Simulation summary

TaMn3B4O12 in R32, #155 | PBE+U | lattice parameter a 9.553 angstrom | unit cell dimension c 7.970 angstrom
CaMn2As2 in P-3m1, #164 | DFT-PBE (remark: doubtful) | density of states within about 0.2 eV of the Fermi energy 0.258 states/eV per atom
FeCo2Pt in Pmm2, #25 | DFT-PBEsol | formation energy from the elements 0.0 eV per atom
CuSe in P6_3mc, #186 | DFT-PBE | V/N 21 Å³/atom; vs experimental value: CuSe (P63/mmc): volume = 19.31 Å³/atom (diffraction)
Au2In2SSe3 in C2, #5 | DFT (LDA) | Au-site bond length averaged over the 4 nearest neighbours 2.650 angstrom
MgS in P63mc | DFT (r2SCAN) | formation energy from the elements -1.7 eV per atom; vs experimental value: MgS (Fm-3m): formation enthalpy = -333 kJ/mol
SnGa4Se7 in Pc, +1% uniaxial strain along [001], other dimensions held | DFT-PBEsol (remark: doubtful) | direction-averaged hole mass m_h (harmonic mean) 1.416 m₀
Ta4BC in I422, #97, shear strain of +6.75% between the [001] and [100] directions | DFT (r2SCAN) | mean nearest-neighbour distance 2.382 angstrom | d_min(C–first shell) 2.381 angstrom | first-shell C bond distance (max.) 2.506 angstrom
cubic LaAlO3 in Pm-3m | hybrid DFT (HSE06) | calculated smallest direct gap 5.082 eV; vs experimental value: LaAlO3 (perovskite, R-3c): band gap = 5.6 eV
SrAg2Ge2 in I4/mmm, #139 | r2SCAN+rVV10 | density of states within about 0.2 eV of the Fermi energy 0.292 states/eV per atom
bcc Fe in Im-3m | WC | DOS at the Fermi level 0.932 states/eV per atom | mean Fermi velocity ⟨v_F⟩ 4.329 10⁵ m/s | near-E_F spin polarization 43.80 % | largest local spin magnetic moment μ_spin 2.109 μ_B; vs experimental value: ordered moment = 2.18 μB (for Fe, net of 3d and 4s parts, neutron diffraction)
CuPt-ordered Ga2PAs in R3m, #160 | DFT-PBEsol | V/N 21 Å³/atom
Ge5Si3 in P3m1, #156, uniaxial [1-100] strain of -0.8% | DFT-PBEsol | E_strain 0.632 meV/atom | stress along the uniaxial loading direction (positive for tension) -1.146 GPa
rock-salt TiN in Fm-3m, #225 | DFT-PBE (remark: without LO-TO splitting) | top zone-centre optical mode 506 cm⁻¹
TiNb2TaO8 in Pm, #6, +3.6% (010) biaxial strain | DFT-PBE | V/N 12 Å³/atom
HfVN2 in P-6m2, +2.4% biaxial strain in the (0001) plane | DFT (LDA) | density of states within about 0.2 eV of the Fermi energy 0.559 states/eV per atom | mean Fermi velocity ⟨v_F⟩ 3.138 10⁵ m/s | E_strain 20.91 meV/atom | half-trace of the in-plane stress tensor (compression negative) 13.50 GPa
ZnSiN2 in P3m1, #156 | SevenNet-l3i5 (machine-learned potential) | polycrystalline shear modulus in the Voigt-Reuss-Hill approximation 79.78 GPa | isotropic Young's modulus in the Voigt–Reuss–Hill (VRH) scheme 208.5 GPa | elastic stiffness c11 295.9 GPa | elastic stiffness c12 141.2 GPa | elastic stiffness c13 101.1 GPa | elastic stiffness c33 341.9 GPa
SnSe, two-dimensional structure | HSE06@PBE | calculated bandgap energy 1.1 eV
marcasite FeS2 | DFT (LDA) | calculated smallest direct gap 1.274 eV
NbPt2Se4Te2 in C2/m | DFT-PBEsol | D_calc 8.464 g/cm3 | mean nearest-neighbour distance 2.580 angstrom | lattice parameter a 6.740 angstrom | cell parameter along the b axis 10.99 angstrom | unit cell dimension c 5.603 angstrom | lattice parameter β (conventional cell) 94.81 °
ZrTi7N4 in Amm2, -1% uniaxial strain along [001] | DFT-PBE | lowest zone-center optical phonon frequency (negative if imaginary) 71.72 cm⁻¹
NbSnS4, two-dimensional structure, uniaxially strained in-plane by +1.5%, normal to a shortest lattice vector, remaining dimensions unchanged | DFT (LDA) | calculated bandgap energy 0.0 eV
MnHfO3 in R3c, #161, +0.75% (0001) biaxial strain | SevenNet-l3i5 (machine-learned potential) | V/N 12 Å³/atom
Pt2GeSi in Pmn2_1, #31, -3% (001) biaxial strain | DFT-PBEsol | density of states within about 0.2 eV of the Fermi energy 0.254 states/eV per atom
Y2GeSiO7 in C2/m, #12 | DFT-PBEsol | V/N 13 Å³/atom
HfSi2N4 in Pm, #6, pressure: 10 GPa | PET-OMat-S (machine-learned potential) | V/N 11 Å³/atom
Pb2ZrNbO6 in P4/mmm, at 12 GPa | DFT (r2SCAN) | lattice parameter a 5.701 angstrom | unit cell dimension c 4.035 angstrom | D_calc 8.794 g/cm3 | mean nearest-neighbour distance 2.162 angstrom | d_min(O–first shell) 1.973 angstrom | first-shell O bond distance (max.) 2.059 angstrom
TaNb5As2P4 in Imm2, #44 | SevenNet-0 (machine-learned potential) | bulk modulus 175 GPa
Na4Br3Cl in Pm-3m, on the lattice of Ag4Br3Cl | DFT-PBEsol | calculated bandgap energy 4.7 eV
Sr2Ca2Mn2O7 in P21/c | PBE+U | formation energy from the elements -2.8 eV per atom
Ga2AlP2As in P3m1, #156, uniaxial [1-100] strain of +1% | GW (G0W0 from PBE) | calculated bandgap energy 2.0 eV
GeZr3O8 in C222, #21, keeping the HfZr3O8 lattice | MACE-MPA-0+D3(BJ) (machine-learned potential) (remark: without LO-TO splitting) | top zone-centre optical mode 701 cm⁻¹